First-principles data

Compound & Space group & Case & Theory & Remark & Average volume per atom [Å^3/atom] & lab value \\
\hline
ordered GaSe$_{0.5}$S$_{0.5}$ & P6$_{3}$mc & +2% uniaxial strain along [1-100] & PBE+D3(BJ) & - & 23.2 & - \\
NiFe & R$\bar{3}$m & +0.8% biaxial strain in the (0001) plane & EAM (force field) & - & 10.7 & unstrained NiFe (P4/mmm): volume 11.49 Å³/atom (diffraction) \\
TaNbO$_{5}$ & Pmc2$_{1}$ & -2.25% biaxial strain in the (001) plane & r2SCAN meta-GGA & - & 16.5 & - \\
Hf$_{2}$V & P$\bar{3}$m1 & -1% biaxial strain in the (0001) plane & GGA-PBE & - & 19.5 & - \\
NaSi (sodium monosilicide) & C2/c & +2.4% biaxial strain in the (001) plane & GGA-PBEsol & - & 23.7 & unstrained NaSi (C2/c): volume 24.23 Å³/atom (293 K, diffraction) \\
Ba$_{2}$SrTi$_{3}$O$_{9}$ & P4mm & +2.4% biaxial strain in the (001) plane & rigid-ion Morse (force field) & doubtful & 12.9 & - \\
ordered CuS$_{0.5}$Se$_{0.5}$ & P3m1 & - & GGA-PBEsol & - & 17.9 & - \\
Nb$_{4}$C$_{3}$Hf & P6$_{3}$/mmc & -3% biaxial strain in the (0001) plane & PET-OMAD-S (machine-learned potential) & - & 13.0 & - \\
Pb$_{2}$ZrRuO$_{6}$ & Pmm2 & - & SevenNet-0 (machine-learned potential) & - & 14.0 & - \\
ordered Mg$_{0.4}$Zn$_{0.6}$O & Cm & +0.5% uniaxial strain along [100] & SevenNet-l3i5 (machine-learned potential) & - & 12.4 & - \\
MnS (manganous sulfide) & Cmc2$_{1}$ & -0.75% uniaxial strain along [100] & GGA-PBE & - & 20.6 & unstrained MnS (F-43m): volume 21.95 Å³/atom (diffraction) \\
Ga7P5As2 & R3m & - & GGA-PBE & - & 21.6 & - \\